Compound & Symmetry & lab value & Method & Result \\
\hline
CaO6 & I41/amd & - & DFT (r2SCAN) & total magnetic moment per atom 0.00 μB per atom \\
orthorhombic Ca$_2$Si & - & - & DFT (r2SCAN) & r2SCAN high-frequency relative permittivity 12.65 \\
orthorhombic perovskite CuSeO$_3$ & - & saturation moment per atom 0.16 μB (powder, SQUID magnetometry in 1 T); CuSeO3 (P21/c): ordered moment 0.73 μB (for Cu, the larger of two copper sites' moments, at 1.5 K, by neutron diffraction, on a powder and a single crystal) & DFT (r2SCAN) & maximum local magnetic moment 0.66 μB; μ$_{0M}$ 0.20 T; ferromagnetic stabilization energy relative to the lowest competing magnetic order 4 meV per magnetic atom \\
PdO(OH) & P2$_1$, no. 4 & - & hybrid DFT (HSE06) & formation energy per atom -0.54 eV/atom \\